Calculated properties

formula & space group & system & theory & remark & result & measured \\
\hline
o-hafnium(IV) oxide & Pca2$_1$, orthorhombic & uniaxial strain ε = -3% along [001] & r²SCAN0 & - & theoretical direct gap E$_g$,dir 7.446 eV & unstrained HfO2 (monoclinic, P21/c): smallest direct gap = 5.61 eV (powder, 300 K, diffuse reflectance) \\
chalcopyrite copper gallium ditelluride & - & uniaxial strain ε = +3% along [110] & HSE06 & - & theoretical direct gap E$_g$,dir 1.249 eV; E(ε) − E(0) 5.227 meV atom⁻¹; σ$_{uniaxial}$ (tensile > 0) 1.991 GPa & unstrained CuGaTe2 (chalcopyrite, I-42d): band gap = 1.23 eV \\
Ga$_2$AlNP$_2$ & I$\bar{4}$m2, tetragonal & uniaxial strain ε = +3% along [001] & HSE06 & - & theoretical direct gap E$_g$,dir 1.289 eV & - \\
ordered BaSe$_{0.25}$Te$_{0.75}$ & Pmmm, orthorhombic & -0.8% isotropic strain within the (001) plane & HSE06 & - & theoretical direct gap E$_g$,dir 2.327 eV & - \\
ordered InAs$_{0.5}$P$_{0.25}$Sb$_{0.25}$ & I$\bar{4}$, tetragonal & +1% isotropic strain within the (001) plane & r²SCAN+D4 & doubtful: the gap is so narrow that the bands may be crossed or inverted & theoretical direct gap E$_g$,dir 0.139 eV & - \\
C3BrN & P21/m & at 3 GPa & DD-r²SCANH & - & theoretical direct gap E$_g$,dir 5.475 eV & - \\
In$_2$GaAs$_3$ & I$\bar{4}$m2, tetragonal & - & HSEsol & - & theoretical direct gap E$_g$,dir 0.415 eV & - \\
LiTlHfF$_6$ & P312, trigonal & - & PBEsol & - & theoretical direct gap E$_g$,dir 5.660 eV & - \\
Sr3Bi2Se6 & R-3m & -0.5% uniaxial strain along [1-100] & HSE06+D3(BJ) & - & theoretical direct gap E$_g$,dir 1.295 eV & - \\
K2NiF4-type dibarium stannate & - & +1.6% isotropic strain within the (001) plane & HSE06 & - & theoretical direct gap E$_g$,dir 4.609 eV & - \\
Cs$_3$K$_2$AuSb$_2$ & R$\bar{3}$m, rhombohedral & +2.4% isotropic strain within the (0001) plane & HSE06 & - & theoretical direct gap E$_g$,dir 1.824 eV & - \\
rock-salt calcium monotelluride & - & +4.5% isotropic strain within the (110) plane & PBE0 & - & theoretical direct gap E$_g$,dir 3.653 eV & - \\